Computed values

r2SCAN meta-GGA predicts that a neutral I-on-Br antisite (I_{Br}) in a sheet of AcFBrI (36-atom cell) has a computed maximum bandgap in the neighbourhood of the Fermi energy of 4.160 eV and a computed ε(lowest unoccupied) − ε(highest occupied) of 4.160 eV.
r2SCAN meta-GGA predicts that InGa2Al2P5 [I-4m2, #119] has a computed maximum bandgap in the neighbourhood of the Fermi energy of 1.663 eV and a computed ε(lowest unoccupied) − ε(highest occupied) of 1.663 eV.
HSE06 hybrid DFT gives Al-site Ga (Ga_{Al}) in 2H delafossite silver aluminate (1 in 8) a computed maximum bandgap in the neighbourhood of the Fermi energy of 2.821 eV and a computed ε(lowest unoccupied) − ε(highest occupied) of 2.821 eV. When undoped AgAlO2 (β, cristobalite type) is measured, the band gap is 2.83 eV.
DFT (PBEsol) gives a neutral interstitial Cu atom (Cu_{i}) in GaAl3PAs3 [P3m1, #156] (32-atom cell) a computed maximum bandgap in the neighbourhood of the Fermi energy of 0.339 eV and a computed ε(lowest unoccupied) − ε(highest occupied) of 0.000 eV.
DFT (PBEsol) gives Ca-site Sr (Sr_{Ca}) in dicalcium aluminate [Ima2, #46] (1 in 8) a computed maximum bandgap in the neighbourhood of the Fermi energy of 3.561 eV and a computed ε(lowest unoccupied) − ε(highest occupied) of 3.561 eV.
GW (G₀W₀@r²SCAN) predicts that O-site Cl (Cl_{O}) (site 4 of 6) in TaNbO5 [P2/m, #10] (1 in 20) has a computed maximum bandgap in the neighbourhood of the Fermi energy of 1.768 eV and a computed ε(lowest unoccupied) − ε(highest occupied) of 1.024 eV.
ωB97X gives a neutral P-on-Al antisite (next to 1 P and 3 Sb) in Al5P2AsSb2 [Cm] (30-atom cell) a computed maximum bandgap in the neighbourhood of the Fermi energy of 4.296 eV, a computed ε(lowest unoccupied) − ε(highest occupied) of 4.296 eV, a net spin magnetization integrated over the cell of 0.000 μ_B and a largest single-site spin moment (m_max) of 0.000 μ_B.
HSE06 hybrid DFT gives a neutral S vacancy (V_{S}) (next to 1 Ag, 1 Y and 2 Zr) in YAgZrS4 [Imma, #74] (28-atom cell) a computed maximum bandgap in the neighbourhood of the Fermi energy of 1.455 eV and a computed ε(lowest unoccupied) − ε(highest occupied) of 1.455 eV.
DD-r²SCANH predicts that Br-site Se (Se_{Br}) in Sr2TeBr2 [P-3m1, #164] (1 in 12) has a computed maximum bandgap in the neighbourhood of the Fermi energy of 2.531 eV, a computed ε(lowest unoccupied) − ε(highest occupied) of 1.808 eV, a net spin magnetization integrated over the cell of 1 μ_B and a largest single-site spin moment (m_max) of 0.473 μ_B.
HSE06 hybrid DFT predicts that a neutral Se vacancy (V_{Se}) (site 3 of 4) in CuIn5Se8 [C2, #5] (28-atom cell) has a computed maximum bandgap in the neighbourhood of the Fermi energy of 1.429 eV and a computed ε(lowest unoccupied) − ε(highest occupied) of 1.429 eV. As measured, undoped CuIn5Se8 (phase not stated) has a band gap of 1.32 eV (ordered vacancy compound).
DFT (PBEsol) gives a neutral Mg vacancy (V_{Mg}) (site 2 of 4) in Mg4CdZn3O8 [Pm, #6] (32-atom cell) a computed maximum bandgap in the neighbourhood of the Fermi energy of 1.389 eV and a computed ε(lowest unoccupied) − ε(highest occupied) of 0.000 eV.
HISS gives LiAc2FeO6 [Fm-3m, #225] (remark: not the ground state) a computed maximum bandgap in the neighbourhood of the Fermi energy of 2.670 eV, a computed ε(lowest unoccupied) − ε(highest occupied) of 2.670 eV and a largest single-site spin moment (m_max) of 2.865 μ_B.
HSE06 hybrid DFT predicts that FeSi-type ruthenium monosilicide [P2_13, #198] has a computed maximum bandgap in the neighbourhood of the Fermi energy of 0.782 eV and a computed ε(lowest unoccupied) − ε(highest occupied) of 0.782 eV. In experiments on it, the band gap is 0.31 eV (activated resistivity).
r²SCAN-L gives a neutral Ga vacancy (V_{Ga}) (site 3 of 4) in Ga2AlP2As [P1, #1] (24-atom cell) a computed maximum bandgap in the neighbourhood of the Fermi energy of 1.325 eV and a computed ε(lowest unoccupied) − ε(highest occupied) of 0.000 eV.
HISS predicts that In3Al2P5 [Cm, #8] has a computed maximum bandgap in the neighbourhood of the Fermi energy of 2.449 eV and a computed ε(lowest unoccupied) − ε(highest occupied) of 2.449 eV. Experimentally, In3Al2P5 (alloy, P63mc) has a band gap of 2.23 eV (nanostructure, 300 K, photoluminescence).
HSE06 hybrid DFT gives O-site P (P_{O}) (5-fold site) in Ba2SrWO6 [C2/m, #12] (1 in 24) a computed maximum bandgap in the neighbourhood of the Fermi energy of 1.437 eV, a computed ε(lowest unoccupied) − ε(highest occupied) of 1.437 eV, a net spin magnetization integrated over the cell of 1 μ_B and a largest single-site spin moment (m_max) of 0.501 μ_B.